We ran DFT (PBEsol) on a (11-20)-oriented film of SrAgCu (film thickness ~11 Å) and found that its length of lattice vector a is 4.064 Å, its b-axis length is 7.746 Å, its average nearest-neighbour interatomic distance is 2.764 Å and its thickness between the outermost atoms is 8.958 Å.
When a neutral Rh vacancy in Ba8Rh3Ag (space group R-3m) (24-atom cell, from the pure elements) is calculated with DFT (PBEsol), the E_form is 0.10 eV.
When Ni4Cu3Zn (space group I4/mmm) is calculated with HSEsol, the electronic DOS in a window of about ±0.4 eV centered on the Fermi energy is 0.471 states/eV per atom.
We ran DFT (PBEsol) on the Ti3V2N4(110) surface (space group C2/m) (11.1 Å thin film) and found that its electronic DOS in a window of about ±0.2 eV centered on the Fermi energy is 0.521 states/eV per atom.
When a sheet of Mo2VS3Se3 (space group Cm) (1 layer) is calculated with DFT-LDA, the electronic DOS in a window of about ±0.2 eV centered on the Fermi energy is 0.450 states/eV per atom.
When the YNiGe3(100) surface (space group Cmmm) (4.0 Å thin film) is calculated with hybrid DFT (HSE06), the calculated band gap is 0.00 eV. In experiments on bulk YNiGe3 (Cmmm), the band gap is 0 eV (a metal, no gap).
When the (010) surface of lapieite (CuNiSbS3) (11.1 Å thin film) is calculated with DFT (r2SCAN), the γ_surf is 0.66 J m⁻².
When the neutral nitrogen interstitial in Ni8Cu3 (space group C2/m) (supercell size: 33 atoms) is calculated with N12, the electronic DOS in a window of about ±0.4 eV centered on the Fermi energy is 1.367 states/eV per atom, the spin polarization near the Fermi level is -30.75 %, the net magnetic moment of the simulation cell (spin only) is 6.997 Bohr magnetons and the maximum site-projected spin moment is 0.487 Bohr magnetons.
When the (100) surface of Mg2LaPd (space group Cmcm) (10.7 Å film) is calculated with r2SCAN+SOC, the work function φ is 3.21 eV.
When substitutional antimony on the tantalum site in Ta2Pt3S2Se8 (space group P-1) (1 of 4 replaced) is calculated with SOGGA11 (remark: doubtful: it includes the strain energy of another functional's geometry), the energy of substitution is 2.01 eV.
We ran BEEF-vdW on the Ta3Mo(010) surface (space group P21/m) (9.2 Å thin film) (remark: doubtful: it includes the strain energy of another functional's geometry) and found that its γ_surf is 2.64 J m⁻².
When substitutional iodine on the selenium site (site 2 of 7) in V2Pt2SSe7 (space group Pm) (1 of 14 replaced) is calculated with r2SCAN+D3(BJ), the spin polarization near the Fermi level is 55.97 %, the net magnetic moment of the simulation cell (spin only) is 4.998 Bohr magnetons and the maximum site-projected spin moment is 1.466 Bohr magnetons.
When V12Al3Sn (space group Pmmm) is calculated with hybrid DFT (HSE06), the electronic DOS in a window of about ±0.4 eV centered on the Fermi energy is 0.917 states/eV per atom.
We ran DFT (PBEsol) on the Na4AgCl5(11-20) surface (space group R-3m) (7.9 Å thin film) and found that its γ_surf is 0.32 J m⁻².
We ran DFT (PBEsol) on elpasolite Cs2NaLaBr6 (space group Fm-3m) and found that its density is 3.990 g/cm3, its average nearest-neighbour interatomic distance is 3.098 Å, its length of lattice vector a is 11.47 Å and its mean interatomic distance between bromine and its 2 nearest neighbouring atoms is 2.868 Å. When Cs2NaLaBr6 (elpasolite) is measured, the density is 3.93 g/cm³ (single crystal, Ce-doped).
When AgCu3 (space group C2/m) is calculated with GAM, the electronic DOS in a window of about ±0.4 eV centered on the Fermi energy is 0.282 states/eV per atom.